ZrAuIn (space group F-43m); hybrid DFT (HSE06); calculated energy gap: 0.68 eV
MnCH3PO3·H2O (space group Pmn2_1); r2SCAN+U+rVV10; largest atomic magnetic moment: 4.23 μ_B; μ_0M: 0.00 T; energy of the lowest non-ferromagnetic order relative to the ferromagnetic state: -8 meV per magnetic atom
Ti3Ta5Ir8Cu3Si8 (space group Amm2); DFT (r2SCAN); ρ: 11.83 g/cm3; energy above the lowest-energy combination of other phases: 131 meV per atom; atomization energy per atom: 6.63 eV/atom
Li2Co5O10 (space group C2/m); DFT (r2SCAN); formation energy per atom: -1.40 eV/atom
Ba2SnS4 (space group P21/c); PBEsol ΔSCF, scaled to measurement; estimated position of the lowest-energy 4f–5d absorption of trivalent cerium: 2.99 eV
Mg2TaIr2 (space group I4/mmm); DFT (r2SCAN); modulus of rigidity: 69 GPa; modulus of elasticity in tension: 167 GPa
NaZnInSeS2 (space group R3m); DFT (r2SCAN); volume: 21.5 Å³ per atom
ScGa2 (space group Imma), (103) facet; DFT (r2SCAN); work function φ: 4.22 eV
PtGe2Te2I2Br2 (space group P-3m1); rev-vdW-DF2; volume: 30.5 Å³ per atom
LiMg14Ni4MoO20 (space group P2_1/m); r2SCAN+U; ρ: 4.43 g/cm3; energy above the lowest-energy combination of other phases: 15 meV per atom
rhombohedral LaAlO3, (12-32) facet; DFT (r2SCAN); surface energy γ: 1.57 J/m^2
wolframite-type GaNbO4, (011) facet; DFT (r2SCAN); surface energy γ: 1.09 J/m^2